First-principles data

When a (110) slab of AgInSeS [I2₁2₁2₁] is calculated with r2SCAN+rVV10, the E_surf is 0.51 J/m2.
When the (10-10) surface of Co4SiSb2 [P63/mmc] is calculated with r2SCAN, the work function is 4.90 eV.
When Co₂Te₃O₁₂ [Cmm2] is calculated with r2SCAN, the largest local moment is 2.84 μ_B, the saturation magnetic polarisation J_s is 0.00 T and the energetic preference for ferromagnetism over the lowest-lying alternative ordering is -75 meV per magnetic atom.
When In12Ga11Sn2P23 [Pmm2] is calculated with r2SCAN, the optical dielectric constant calculated with r2SCAN is 10.84.
When Ti₅VC₃ [C2/m] is calculated with r2SCAN, the shear modulus of elasticity is 120 GPa and the Young's modulus is 301 GPa.
When a (001) slab of LaTe₃ [P2₁/m] is calculated with r2SCAN+D4, the E_surf is 0.20 J/m2.
We ran RPBE on a (31-1) slab of Ni₆Pt [C2/m] and found that its H adsorption energy (RPBE) is -0.42 eV, its DFT-RPBE CH₃ adsorption energy is 0.68 eV and its RPBE-calculated ΔE_ads(H) − ΔE_ads(CH₃) is -1.10 eV.
When MgAuW₃N₅ [R3m] is calculated with r2SCAN, the calculated E_g is 0.00 eV.
When Hg₂Zr₄N₃ [R-3m] is calculated with PBEsol, the V/N is 15.4 Å³/atom.
We ran LDA on the point defect Hᵢ in MoBeB [P6₃/mmc] and found that its binding energy E_b of one inserted H atom is -1.12 eV, its volume change on inserting one H atom is 2.6 Å³ and its net cell magnetic moment change ΔM for one added H atom is 0.00 μ_B.
When Ni9Zn2SbN3 [P4/mmm] is calculated with r2SCAN, the magnetic moment is 0.00 Bohr magnetons per atom.
We ran the study of doping limits (r2SCAN, against HSE06's band edges) on CdSe₂ [Pbca] and found that its VBM-referenced Fermi energy at the hole-doping limit is -0.34 eV and its n-type doping limit (E_CBM − E_F) is 0.51 eV.
We ran HSE06+D3 on Ag₂HgI₄ [P2/m] and found that its calculated lowest direct bandgap is 1.62 eV, its calculated electronic band gap E_g with SOC included is 1.45 eV, its crystallographic density D_x is 6.46 g/cm³ and its decomposition energy (negative if stable) is 24 meV atom⁻¹. In experiments on Ag2HgI4 (I-4), the band gap is 2.45 eV (nanostructure, diffuse reflectance). In experiments on Ag2HgI4 (α (tetragonal)), the density is 6.02 g/cm³.
When K4Na4Tl3InAl4F24 [P-42m] is calculated with r2SCAN+rVV10, the incompressibility is 58 GPa.
We ran r2SCAN on BaZr₂TaC₂N₂ [R-3m] and found that its shear modulus of elasticity is 138 GPa and its Young's modulus is 337 GPa.
We ran r2SCAN on the (101) surface of Na2BeSiSe4 [C2/c] and found that its E_surf is 0.18 J/m2.